| Crystal | Space group | Case | Functional | Remark | Formation energy from the elements [eV/atom] | experiment |
|---|---|---|---|---|---|---|
| CaCdZn10 | P6/mmm | - | MACE-MPA-0 (machine-learned potential) | - | -0.1 | - |
| NiAgAl6 | P-6m2 | - | PET-OMat-S (machine-learned potential) | - | 0.0 | - |
| trigonal SnSSe | P3m1, no. 156 | - | SevenNet-l3i5 (machine-learned potential) | doubtful: it includes the strain energy of another functional's geometry | -0.3 | - |
| orthorhombic La-Fe-Ni-In compound La2FeNiIn | Pbam, no. 55 | - | GGA-PBE | - | -0.3 | - |
| tetragonal Ru-Rh-Co-Al compound Ru2RhCoAl4 | P4/mmm, no. 123 | - | LDA | doubtful: it includes the strain energy of another functional's geometry | -0.8 | - |
| InGaSe2 | P4/mmm | - | LDA | - | -0.4 | - |
| tetragonal ordered Zn0.5Cd0.5O | P4/mmm, no. 123 | - | RPBE | - | -1.1 | - |
| orthorhombic Nb2CSi | Pmmn, no. 59 | - | r²SCAN | - | -0.4 | - |
| CdMg3S3Se | P3m1 | - | GGA-PBEsol | - | -1.2 | - |
| trigonal In2AlSb2As | P3m1, no. 156 | - | PET-MAD-S 1.6 (machine-learned potential) | - | -0.3 | - |
| tetragonal lead strontium chloride (Pb2SrCl6) | I4/mmm, no. 139 | - | r²SCAN | - | -1.7 | - |
| perovskite KTaO3 | - | - | GGA-PBEsol | - | -2.8 | formation enthalpy -1408 kJ/mol (perovskite, powder, calorimetry) |
| tetragonal Dy-Mn-Al compound Dy3Mn6Al2 | I-42m, no. 121 | - | GGA-PBE | - | -0.1 | - |
| AuSbSe2 | P3m1 | - | PBEsol+D3(BJ) | doubtful: it includes the strain energy of another functional's geometry | 0.2 | - |
| trigonal ordered GaTe0.25Se0.75 | P-3m1, no. 164 | P-3m1 order with 17% unlike pairs | PBE+D3(BJ) | - | -0.5 | - |
| rhombohedral ordered GaAl0.5In0.5O3 | R3, no. 146 | - | MACE-MPA-0 (machine-learned potential) | - | -2.2 | - |
| tetragonal Cu2PbPAs | P4mm, no. 99 | - | GGA-PBE | - | 0.1 | - |
| triclinic La2NiSiO6 | P-1, no. 2 | - | GGA-PBE | - | -2.7 | - |
| SiSn | P3m1 | - | LDA | - | 0.2 | - |
| Ti2NbCN2 | Imm2 | - | WC | doubtful: it includes the strain energy of another functional's geometry | -1.4 | - |
| tetragonal Re-Au-Ga compound Re2AuGa | P4/mmm, no. 123 | - | GGA-PBE | doubtful: it includes the strain energy of another functional's geometry | 0.5 | - |
| trigonal niobium sulfide (NbS2) | P-3m1, no. 164 | - | r2SCAN+rVV10 | doubtful: it includes the strain energy of another functional's geometry | -1.2 | NbS2 (phase not stated): formation enthalpy -356 kJ/mol (298.15 K) |
| trigonal titanium yttrium oxide (TiYO3) | P3m1, no. 156 | - | SevenNet-0 (machine-learned potential) | doubtful: it relaxed to a cell whose proportions differ from the given one's by over 8% | -3.1 | - |
| tetragonal ordered MnSe0.5Te0.5 | P4mm, no. 99 | - | MACE-MPA-0 (machine-learned potential) | doubtful: it includes the strain energy of another functional's geometry | -0.2 | - |